Computed values

Compound  Symmetry  lab value  Method  Cell volume per atom [Å³/atom]
BaPt₂O₄  C2/m  -  r²SCAN+rVV10  15.8
sodium chromite  I-4  -  r2SCAN  12.4
K₂CoO₃  Cmme  -  r²SCAN+U  18.2
LaCrOsO₆  P-31c  -  r²SCAN+rVV10  12.9
Ac₂NiVO₆  C2/m  -  r²SCAN+U  12.4
lanthanum sulfide bromide  P2₁/c  -  r2SCAN  30.1
LaMn2Al2  I4/mmm  -  r2SCAN  20.8
NiMn₂FeO₆  R3  -  r2SCAN  9.6
boron oxide  I2₁3  B2O3 (P3121): volume = 9.05 Å³/atom (diffraction)  PBE  16.5
CuAu₃S₂  R-3m  -  r²SCAN+rVV10  22.9
Pb₂BiO₂I₃  P4mm  -  r²SCAN+rVV10  27.6
BaGdCuTe₃  Cmcm  -  r²SCAN+rVV10  31.2
cesium tetraiodoaluminate  I-42m  -  r²SCAN+rVV10  50.0
KCr₃Te₃  P6₃/m  -  PBE  25.2
Li3CrO4Cl  P4/nmm  -  r2SCAN  12.0
YAgGa  C2/m  -  r2SCAN  21.0
Be₂ReN₃  P6₃/mmc  -  r2SCAN  8.2
Cs₂Mn₂VS₄  Ibam  -  r²SCAN+rVV10  25.5
LiCaGe₂  Pnma  volume = 21.35 Å³/atom (diffraction)  PBE  21.3
Cs₂Pt₂B  I4/mmm  -  r2SCAN  38.2
SiPNCl₆  P-1  -  r²SCAN+rVV10  24.1
sodium yttrium carbonate  P2  -  r2SCAN  16.1
EuF2  Fm-3m  volume = 16.23 Å³/atom (diffraction)  r2SCAN  16.3
ScTaB₄  Pmmm  -  PBE  9.4